Computed values

compound & symmetry & system & theory & remark & V/N [Å^3/atom] & experiment \\
\hline
Ni$_3$PdFe$_2$Mn$_2$ & P4mm & - & PET-OMat-S (machine-learned potential) & - & 12 & - \\
CoMo & Pm$\bar{3}$m & - & EAM (force field) & - & 14 & - \\
Hg$_3$Rb$_5$ & P3m1 & - & RPBE & - & 58 & - \\
MoSb & P$\bar{6}$m2 & - & r2SCAN & - & 20 & - \\
BaCaZr2O6 & P4/mmm & started as P4/mmm (form 1) & SevenNet-0 (machine-learned potential) & - & 15 & - \\
Al$_2$Ru & Fddd & +1% axial strain in the [100] direction & r2SCAN & - & 14 & - \\
MoZrN$_2$ & P4/mmm & - & LDA & - & 11 & - \\
Hg4SSeTe2 & P3m1 & - & PBE & - & 33 & - \\
half-Heusler BiNiLu & - & (001) plane strained biaxially by -0.5% & PBE & - & 22 & - \\
CdSO4 & F-43m & at 1.5 GPa & r2SCAN & - & 23 & CdSO4 (Pmn21) at ambient pressure: volume 12.12 Å³/atom (diffraction) \\
PdPtSe$_2$S$_2$ & P2$_1$ & -1.5% axial strain in the [100] direction & LDA & doubtful: it relaxed to a cell whose proportions differ from the given one's by over 8% & 19 & - \\
NbW$_3$O$_8$ & P2/m & - & r2SCAN & - & 11 & - \\
GaAl$_2$NP$_2$ & P3m1 & - & PBE & - & 18 & - \\
HfW2TiO8 & P2/m & - & PET-OMat-S (machine-learned potential) & doubtful: it relaxed to a cell whose proportions differ from the given one's by over 8% & 12 & - \\
NbTaNa$_2$O$_6$ & P4/mmm & pressure: 12 GPa & PBEsol & - & 12 & - \\
MAX-phase GaNb$_2$C & - & - & PBE & - & 15 & - \\